We ran r²SCAN on LaMg₃Ag₄ in R3̄m, no. 166 and found that its volume is 21 Å³/atom.
As measured, CeHg2 (P6/mmm) has a volume of 24.96 Å³/atom (diffraction). When CeHg₂ in P6/mmm, no. 191 is calculated with r²SCAN, the volume is 25 Å³/atom.
When BaAgCuF₆ in P312, no. 149 is calculated with r²SCAN, the volume is 17 Å³/atom.
When CaPd₃P in Aea2, no. 41 is calculated with r²SCAN, the volume is 18 Å³/atom.
We ran r²SCAN on AgCu₂O₄ in P1̄, no. 2 and found that its volume is 12 Å³/atom.
When Tl₅Ce₂F₁₂ in C2/m, no. 12 is calculated with r2SCAN+U, the volume is 20 Å³/atom.
We ran r²SCAN on CsLaO₂ in P6₃/mmc, no. 194 and found that its volume is 21 Å³/atom.
When C₁₈H₃₂N₄O₄ in P1̄, no. 2 is calculated with r2SCAN+rVV10, the volume is 8 Å³/atom.
When UH2I2 in P-3m1 is calculated with r2SCAN+rVV10, the volume is 21 Å³/atom.
We ran r²SCAN on Li₂AgAlF₆ in R3, no. 146 and found that its volume is 11 Å³/atom.
When lithium bicarbonate (LiHCO₃) in P1̄, no. 2 is calculated with r2SCAN+rVV10, the volume is 9 Å³/atom.
We ran r2SCAN+rVV10 on Sr₂GeTe₄ in Ama2, no. 40 and found that its volume is 35 Å³/atom.